monoclinic Co2Ag3Al3(010) slab in Cm, 7.2 Å film; HSE; calculated E_gap 0.0 eV
hexagonal CrRh5(10-10) slab in P-62m, 12.0 Å film; HSE; calculated E_gap 0.0 eV
Mg5In2Sn2, slab model of the (001) surface, about 12 Å thick (on the ordered crystal's own axes), with Al for the outermost In; HISS; calculated E_gap 0.0 eV
monoclinic MgMoO4 in C2/c, atomically thin sheet, 1 layer; HSE06+D3; calculated E_gap 4.9 eV [lab value: MgMoO4 (C2/m): optical gap 4.97 eV (the energy at which the edge's Urbach tails converge, from 100 to 500 K, by optical absorption, on a single crystal)]
monoclinic Ga2BP3 in Cm; HISS; calculated E_gap 1.8 eV
monoclinic Ti3Cu2Al4(001) slab in C2/m, 13.5 Å film; HSE; calculated E_gap 0.0 eV
hexagonal Mg4In3 in P63/m; HISS; calculated E_gap 0.0 eV
tetragonal CaCuAs in I41md; HSEsol+SOC; calculated E_gap 0.0 eV
orthorhombic ordered Ba0.5Sr0.5O in Cmmm; evGW0@r²SCAN; calculated E_gap 3.3 eV
tetragonal BeCu2I4(101) slab in I-42m, 15.8 Å film; r²SCAN+D4; calculated E_gap 3.0 eV
orthorhombic AgGaS2(010) slab, 7.9 Å film; GGA-PBEsol; calculated E_gap 1.7 eV [lab value: AgGaS2 (Pna21): band gap 2.7 eV (nanostructure, 295 K, optical absorption)]
tetragonal Mg3AgCu2(110) slab in P4/mmm, 8.8 Å film; HSE; calculated E_gap 0.0 eV
trigonal Al2Si2P3Br3 in P31m; HSE06+D3; calculated E_gap 3.1 eV
hexagonal YHfZn6 in P-6m2; r²SCAN; calculated E_gap 0.0 eV
tetragonal Mn4FePtNi4 in P4/m; PBEsol+DMFT; calculated E_gap 0.0 eV
Ba2TeH2 in I4/mmm, (101) surface, 12.4 Å film; HSE; calculated E_gap 2.3 eV